We ran PET-OMat-S (machine-learned potential) on Co5Ni2Si2Ge2 in P3m1 and found that its formation energy is -0.28 eV/atom. We ran MACE-MPA-0 (machine-learned potential) on Fe₄CoSn₄ in I4/m (remark: without LO-TO splitting) and found that its highest optical phonon frequency at Γ is 227 1/cm. When HfFe₄Pt in F4̄3m (parallel spins) is calculated with GGA-PBEsol, the calculated E_gap is 0.00 eV. We ran DFT-LDA on TiPtS2Te2 in P2/m (remark: doubtful: it relaxed to a cell whose proportions differ from the given one's by over 8%) and found that its DOS within ~0.2 eV of EF is 0.439 states/eV per atom. We ran SG4 on ScAgZn₆ in Cmmm (chemically ordered, Cmmm) and found that its DOS within ~0.4 eV of EF is 0.427 states/eV per atom. When GaIn₃N₂Sb₂ in Pm is calculated with GGA-PBEsol, the calculated E_gap is 0.00 eV. We ran WC on SrPS₄ in P1̄ and found that its formation energy is -1.01 eV/atom. When KNbS₂ in P6̄m2 is calculated with GGA-PBEsol, the elastic-constant Debye temperature TD is 421.1 K. When KSnS2 in R-3m is calculated with r²SCAN, the density ρ is 3.613 g/cc, the average nearest-neighbor distance is 2.857 Å, the lattice parameter along the a axis is 3.982 Å, the c is 22.29 Å and the mean distance d_avg of the 6 nearest atoms from the Sn site is 2.746 Å. In the lab, it shows a = 3.67, c = 25.61 Å (diffraction). We ran r²SCAN on MgZnTe2 in P3m1 and found that its volume is 31.1 Å3/atom. We ran SevenNet-l3i5 (machine-learned potential) on Sr₃NiN₂O in P4/mmm (remark: not the ground state; without LO-TO splitting) and found that its highest optical phonon frequency at Γ is 652 1/cm. When In₇Pb₅ in Pmm2 (under biaxial strain of +0.75% in the (001) plane) is calculated with HSE, the calculated E_gap is 0.00 eV.